Calculated properties

[evGW@r2SCAN] monoclinic Bi2SSe2 (C2/m): calculated energy gap = 0.91 eV
[PBEsol+DMFT] hexagonal silver iron disulfide (P6_3/mmc): calculated energy gap = 0.00 eV [lab value: AgFeS2 (I-42d): band gap 0.88 eV (nanostructure, optical measurements on nanowire ensembles)]
[rev-vdW-DF2] pyrite-type MgSe2 (Pa-3): ν_H = 0.256, polycrystalline longitudinal sound velocity = 4.603 km/s, polycrystalline transverse sound velocity = 2.637 km/s, θ_D from elastic constants = 308.9 K
[LDA] monoclinic Cs2PbS4Zn2 (C2/m) (remark: doubtful: it includes the strain energy of another functional's geometry): formation energy = -0.98 eV atom⁻¹